Simulation summary

Sb2Se3 (space group Pnma), sheet, 2 layers
functional: LDA
ionization energy: 5.23 eV
lab value: Sb2Se3 (orthorhombic, Pbnm setting, Pnma): ionisation energy = 5.13 eV ((100) face, XPS valence band edge and secondary electron cut-off)

GaAlBAs3 (space group P3m1), (11-20) surface, 7.7 Å film
functional: r2SCAN
ionization energy: 5.33 eV

(11-20) InAlPAs surface (space group R3m), 10.3 Å thick
functional: PBE
ionization energy: 5.17 eV

indium gallium telluride In₃GaTe₄ (space group Pm), freestanding sheet, number of layers: 3
functional: LDA
remark: doubtful
ionization energy: 5.04 eV

copper gallium aluminum oxide Cu₂GaAlO₄ (space group Pnnm), (001) surface, 4.4 Å thick
functional: HSEsol
ionization energy: 5.57 eV

(010) SnGeN₂ surface (space group Ima2), 11.7 Å thick
functional: PBEsol
ionization energy: 4.51 eV

gallium sulfide GaS (space group R3m), freestanding sheet, 1-layer
functional: PBE+D3
ionization energy: 6.11 eV
lab value: GaS (P63/mmc): ionisation energy = 6.5 eV (ultraviolet photoemission in ultrahigh vacuum)

(110) B1 ZnO surface, 10.7 Å thick
functional: HSE06
ionization energy: 6.11 eV
lab value: ZnO (P63mc): ionisation energy = 7.82 eV (photoemission threshold)

aluminum nitride AlN, (11-20) surface, 7.8 Å thick
functional: revPBE
ionization energy: 5.54 eV
lab value: AlN (P63mc): ionisation energy = 9.5 eV (air-exposed epitaxial film, unchanged after sputter and anneal, synchrotron ARUPS)

(11-20) CdGa₄As₄S surface (space group R3m), 8.0 Å thick
functional: r2SCAN
ionization energy: 5.39 eV

hafnium zirconium sulfide HfZrS₄ (space group I-4m2), (100) surface, 7.6 Å thick
functional: r2SCAN
ionization energy: 5.96 eV

Ga₂SeS (space group P-3m1), freestanding sheet, 1-layer
functional: HSE06@PBE
remark: doubtful
ionization energy: 6.42 eV

(010) Rh2O3(II)-type In₂O₃ surface, 5.6 Å thick
functional: PBEsol
ionization energy: 6.19 eV
lab value: In2O3 (Ia-3): ionisation energy = 8.15 eV

CdZnTe2 (space group R3m), (11-20) surface, 4.4 Å film
functional: RPBE
ionization energy: 5.22 eV

calcium cadmium oxide Ca₃CdO₄ (space group P4/mmm), (110) surface, 9.5 Å thick
functional: PBEsol
ionization energy: 4.19 eV

hafnium zirconium selenide Hf₃ZrSe₈ (space group P-3m1), freestanding sheet, 1-layer
functional: PBE+D3(BJ)
ionization energy: 5.48 eV

TiO2 (space group Pnma), (010) surface, 3.8 Å film
functional: LDA
ionization energy: 8.13 eV
lab value: TiO2 (anatase, I41/amd): ionisation energy = 7.3 eV (valence band maximum relative to vacuum)

Sb2Se2Te (space group R3m), sheet, 2 layers
functional: PBE+D3
remark: doubtful
ionization energy: 4.56 eV

gallium aluminum nitride GaAlN₂ (space group P4/mmm), (110) surface, 8.3 Å thick
functional: PBEsol
ionization energy: 4.40 eV

Ga₃Te₂Se (space group C2/m), freestanding sheet, 1-layer
functional: PBE+D3(BJ)
ionization energy: 5.15 eV

Al2AsSb (space group R3m), (11-20) surface, 12.6 Å film
functional: HSE06
ionization energy: 5.38 eV

(11-20) Cd₂AsCl surface (space group R3m), 6.6 Å thick
functional: PBEsol
ionization energy: 5.36 eV

MgCdSe2 (space group I-42d), (110) surface, 12.7 Å film
functional: PBEsol
ionization energy: 6.04 eV

magnesium cadmium oxide Mg₃CdO₄ (space group C2/m), (010) surface, 4.6 Å thick
functional: PBEsol
ionization energy: 3.97 eV